Simulation summary

When In2BaTe4 [P4/nbm, tetragonal] is calculated with r²SCAN+rVV10, the ρ is 5.56 g/cm^3, the energy relative to competing phases is -56 meV/atom and the E_coh per atom is 3.46 eV per atom. We ran VASP (HSE06, coarse mesh) on GaIn3Sb4 under −1.2% strain and found that its log10 of the direct hole Auger coefficient Cp is -26.29 cm⁶/s and its valley offset ΔE from Γ to the lower of X and L is 0.217 eV. We ran r²SCAN on PuNpAs2 [R-3m, rhombohedral] and found that its ρ is 9.91 g/cm^3, its energy relative to competing phases is 6 meV/atom and its E_coh per atom is 4.77 eV per atom. When CuPt [P4/mmm, tetragonal] is calculated with GGA-PBE, the ΔEf is -0.1 eV per atom. When Th3LaN5 [Cm, monoclinic] is calculated with HSE, the calculated direct band gap is 2.01 eV. When YGeBr2Cl3 [P21/m] is calculated with r²SCAN+D4, the net magnetic moment μ is 0.0 μB/atom. When delafossite copper scandium oxide [R-3m, rhombohedral] is calculated with r²SCAN, the ρ is 4.59 g/cm^3, the energy relative to competing phases is 10 meV/atom and the E_coh per atom is 5.99 eV per atom. We ran DD-r²SCANH with spin-orbit coupling on phenakite-type lithium zinc vanadate and found that its bandgap difference (lowest direct − fundamental, DD-r2SCANH) is 0.05 eV. When Al6Ca [P4_2/mnm, tetragonal] is calculated with r²SCAN, the ΔEf is -0.1 eV per atom. We ran r²SCAN on GaRbH2 [Cmcm, orthorhombic] and found that its V/N is 20 Å³/atom. When GaRbH2 (Pnma) is measured, the volume is 19.94 Å³/atom (298 K, diffraction). When NbSiS [Immm, orthorhombic] is calculated with GGA-PBE, the net magnetic moment μ is 0.0 μB/atom. We ran r²SCAN+rVV10 on BaBi2 [Cmcm] and found that its ΔEf is -0.8 eV per atom. When FeCuBa2O5 [P4/mmm, tetragonal] is calculated with r²SCAN+U, the V/N is 14 Å³/atom. When Sn2AuPd [P-3m1, trigonal] is calculated with r²SCAN, the ρ is 10.52 g/cm^3, the energy relative to competing phases is -9 meV/atom, the E_coh per atom is 3.81 eV per atom and the total density of states (TDOS) at EF is 0.32 per eV per atom. When Fe2La3H13 [R3m, rhombohedral] is calculated with HSE, the calculated direct band gap is 2.99 eV. We ran our DFT code (r²SCAN) on Ge with 45% Si, doped with 10^17.8 cm⁻³ Ga, grown at 600 °C with 10^−1 bar of hydrogen, annealed at 300 °C (remark: an upper limit) and found that its log10 of the compensating charge concentration in cm⁻³ is 12. We ran r²SCAN on Al2RaGe2(001) [I4/mmm, tetragonal] and found that its work function Φ is 1.2 eV. We ran r²SCAN+rVV10 on Ce2LiN3(103) [Immm, orthorhombic] and found that its ionisation energy is 3.2 eV. When kyawthuite (bismuth antimonate) is calculated with optB86b-vdW, the calculated bandgap energy is 2.7 eV. When Ga2Ca2Se2S3 [P-3m1, trigonal] is calculated with optB86b-vdW, the net magnetic moment μ is 0.0 μB/atom. We ran our DFT code (LDA) on Si(111) with coverages θ_H = 2/3 and θ_I = 1/3 at strain ε = −2.3% and found that its grafting energy is -0.285 eV per site, its ionization potential is 4.84 eV and its electron affinity is 4.62 eV. When 3-fold coordinated VO in polar-phase HfO2 for Δμ(O) = −1.5 eV is calculated with our DFT code (r²SCAN, Freysoldt), the ionic relaxation energy for the first excess electron is 1.04 eV, the correlation energy (U) is 0.528 eV and the E_binding is 0.000 eV. We ran r²SCAN on LaTeF [P-6m2, hexagonal] and found that its net magnetic moment μ is 0.0 μB/atom. We ran our DFT code (r²SCAN) on MoS2, doped with 10^17.6 cm⁻³ Nb, grown at 700 °C with anion share 0.6 and found that its log10 of the hole concentration in cm⁻³ is 17.33 and its solute supersaturation Δμ is -1.05 eV. We ran r²SCAN+rVV10 on Cu3Rb3As2 [P6_3mc, hexagonal] and found that its calculated bandgap energy is 0.8 eV. We ran r²SCAN on Sr3H2(BH4)2F2 [Cc] and found that its calculated bandgap energy is 4.8 eV. We ran GGA-PBE on L12 CdPt3(110) and found that its specific surface energy is 1.3 J m⁻². We ran VASP (PBEsol) on gallium-doped germanium with a dopant concentration of 10^19.7 cm⁻³, grown at 900 °C under a hydrogen partial pressure of 10^−2.5 bar and found that its log10 of the hole concentration in cm⁻³ is 19.70, its thermal ionisation energy of the acceptor is 0.00790 eV, its log10 of the compensating charge concentration in cm⁻³ is 12.94 and its solute supersaturation Δμ is -0.849 eV. When the B-segregated Σ5(310) GB in Mo is calculated with GGA-PBE, the GB energy is -0.107 J m⁻², the segregation energy of the most weakly bound solute is -3.55 eV and the dilation perpendicular to the boundary plane is 0.387 Å. We ran HSE on cubic cesium calcium chloride and found that its calculated direct band gap is 6.98 eV. When Bi2GeTe4 [R-3m] is calculated with r²SCAN, the V/N is 34 Å³/atom. Measurements on it find a volume of 29.61 Å³/atom (diffraction). When sodium-doped ZnO with a dopant concentration of 10^16.5 cm⁻³, annealed at 900 °C after growth at 1100 °C, an anion share of 1 and a hydrogen partial pressure of 10^0 bar is calculated with VASP (PBEsol) (remark: hydrogen from H2 or its compound with the anion, whichever gives it the lower chemical potential), the 300 K Fermi level is 0.229 eV, the thermal ionisation energy of the acceptor is 0.234 eV, the log10 dopant solubility [cm^-3] is 20.66 and the solute supersaturation Δμ is -1.47 eV.